{"compound": "PdAu", "space_group": "R3̄m", "system": "-1.2% [11̄00] uniaxial strain", "method": "EAM (force field)", "E_strained − E_unstrained [meV/atom]": 0.724, "uniaxial tensile stress (negative in compression) [GPa]": -1.222}
{"compound": "antiperovskite Mn3GaC", "space_group": "Pm-3m", "system": "on the lattice of Mn3AlC", "method": "DFT (PBE)", "calculated energy gap [eV]": 0.00}
{"compound": "ordered MoS₀.₅Se₁.₅", "system": "2D sheet, +2% in-plane uniaxial strain perpendicular to the shortest lattice vector, other dimensions fixed", "method": "r2SCAN meta-GGA", "remark": "doubtful", "ionization potential (IP) [eV]": 5.52}
{"compound": "PdPtSe₂S₂", "system": "2D sheet, εxx = +2.25%, other strain components zero, x ∥ shortest lattice vector", "method": "DFT (PBEsol)", "CBM depth below vacuum [eV]": 4.28}
{"compound": "In₂NSb", "space_group": "P3m1", "method": "CHGNet 0.3.0 (machine-learned potential)", "remark": "doubtful: it relaxed to a cell whose proportions differ from the given one's by over 8%", "frequency of the lowest Γ-point optical mode (negative values denote imaginary frequencies) [cm-1]": 28.38}
{"compound": "ordered W₀.₅Mo₀.₅O₃", "space_group": "Pmc2₁", "method": "vdW-DF-C09", "directionally averaged hole effective mass (harmonic mean) [m_0]": 1.687}
{"compound": "wurtzite Si₀.₅Ge₀.₅", "space_group": "P6₃mc", "system": "-2.4% [0001] uniaxial strain", "method": "r2SCAN meta-GGA", "E_strained − E_unstrained [meV/atom]": 7.932, "uniaxial tensile stress (negative in compression) [GPa]": -5.036}
{"compound": "FeSn₂", "space_group": "P4/mmm", "method": "DFT (PBE)", "atomic volume [Å³/atom]": 20.7, "measured": "FeSn2 (I4/mcm): volume = 18.92 Å³/atom (295 K, diffraction)"}
{"compound": "NbRuCo2", "space_group": "Pmm2", "method": "PET-OMat-S (machine-learned potential)", "bulk modulus B [GPa]": 220}
{"compound": "NaCl-type LaSe", "method": "DFT (PBEsol)", "remark": "without LO-TO splitting", "highest Γ-point phonon frequency [cm-1]": 188}
{"compound": "TiWO₅", "space_group": "I4mm", "method": "DFT-LDA", "remark": "doubtful", "effective mass of electrons [m_0]": 0.34}
{"compound": "Ca₃GeSe₄", "space_group": "Pmmm", "method": "r2SCAN meta-GGA", "atomic volume [Å³/atom]": 25.4}
{"compound": "SnGeS₂TeSe", "system": "2D sheet, uniaxial ΔL/L0 = +2% along the in-plane direction orthogonal to a shortest lattice vector", "method": "DFT (PBE)", "electron work function [eV]": 5.25}
{"compound": "CSi₃", "space_group": "R3m", "system": "-2.4% equibiaxial strain in (0001)", "method": "DFT (PBE)", "atomic volume [Å³/atom]": 14.4}
{"compound": "SnSiGe2", "space_group": "P-4m2", "system": "-1% biaxial strain in the (001) plane", "method": "r2SCAN meta-GGA", "atomic volume [Å³/atom]": 24.5}
{"compound": "RuCoIrSi₆", "space_group": "P3m1", "method": "PET-OMat-S (machine-learned potential)", "remark": "without LO-TO splitting", "highest Γ-point phonon frequency [cm-1]": 350}
{"compound": "Hf₂SnSiO₈", "space_group": "I4̄m2", "system": "+4.5% equibiaxial strain in (100)", "method": "AM05", "calculated smallest valence-to-conduction band gap at the same k-point [eV]": 2.876}
{"compound": "CsBi₂", "space_group": "Fd3̄m", "method": "DFT (PBEsol)", "atomic volume [Å³/atom]": 37.3}
{"compound": "ordered WS₁.₇₅Se₀.₂₅", "space_group": "Pm", "system": "-2.4% equibiaxial strain in (001)", "method": "GFN1-xTB (tight binding)", "calculated smallest valence-to-conduction band gap at the same k-point [eV]": 1.704}
{"compound": "MgFe₆GaGe₅", "space_group": "P6̄m2", "method": "DFT (PBE)", "atomic volume [Å³/atom]": 13.6}
{"compound": "Ag₂S", "space_group": "Cmcm", "system": "-1% equibiaxial strain in (001)", "method": "RPBE", "frequency of the lowest Γ-point optical mode (negative values denote imaginary frequencies) [cm-1]": 32.35}
{"compound": "WPt₂Se₆", "system": "2D sheet", "method": "DFT (PBE)", "remark": "doubtful: the average over energy may be far from the value at the Fermi level itself, and can even change the other way", "DOS near EF (about ±0.2 eV) [states/eV per atom]": 0.669}
{"compound": "Si2CGe", "space_group": "P3m1", "system": "at 8 GPa", "method": "DFT-LDA", "remark": "doubtful", "a-axis length [angstrom]": 3.238, "c [angstrom]": 11.99, "crystal density [g cm⁻³]": 4.294, "distance from carbon to the furthest atom in its first coordination sphere [angstrom]": 1.947, "volumetric change [%]": -8.354}
{"compound": "TlNbGe₂", "space_group": "P6₃mc", "method": "r2SCAN meta-GGA", "DOS near EF (about ±0.2 eV) [states/eV per atom]": 0.462}
{"compound": "Fe₃Co₂Pd", "space_group": "P4/mmm", "method": "DFT (PBEsol)", "DOS near EF (about ±0.2 eV) [states/eV per atom]": 0.679, "spin polarisation of the electronic states near the Fermi level [%]": -55.08, "highest spin magnetic moment among all atomic sites [μ_B]": 2.797}
{"compound": "ordered Pt₂Si₀.₅Ge₀.₅", "space_group": "P6̄m2", "system": "at the lattice parameters of Ni₄SiGe", "method": "revPBE", "DOS near EF (about ±0.2 eV) [states/eV per atom]": 0.360}
{"compound": "Cu3Au-type HfIr₃", "method": "PET-OMat-S (machine-learned potential)", "VRH shear modulus G [GPa]": 156.6, "Hill Young's modulus EH [GPa]": 393.8, "elastic stiffness coefficient c11 [GPa]": 415.0, "elastic stiffness coefficient c12 [GPa]": 198.7, "elastic stiffness coefficient c44 [GPa]": 200.6, "ν (Hill average)": 0.258}
{"compound": "SnSSe", "system": "sheet", "method": "DFT-LDA", "remark": "doubtful", "ionization potential (IP) [eV]": 6.40}
{"compound": "GeZrO₃", "space_group": "Amm2", "method": "DFT (PBEsol)", "effective mass of electrons [m_0]": 0.54}
{"compound": "NbW4MoC6", "space_group": "P-6m2", "system": "-2% biaxial strain in the (0001) plane", "method": "DFT (PBEsol)", "a-axis length [angstrom]": 2.859, "c [angstrom]": 17.14, "crystal density [g cm⁻³]": 13.64, "mean nearest-neighbour distance [angstrom]": 2.168, "shortest center-to-vertex distance in the W coordination polyhedron [angstrom]": 2.146, "distance from tungsten to the furthest atom in its first coordination sphere [angstrom]": 2.192}
{"compound": "SnWO₅", "space_group": "Pm", "system": "-1.2% [100] uniaxial strain", "method": "SevenNet-0 (machine-learned potential)", "E_strained − E_unstrained [meV/atom]": 1.384, "uniaxial tensile stress (negative in compression) [GPa]": -2.639}
{"compound": "NdMn2AlSn", "space_group": "P4/nmm", "method": "DFT (PBE)", "remark": "4f levels left out", "calculated band gap on the k-point mesh, which may exceed the true gap (0 if below 0.1 eV) [eV]": 0.00}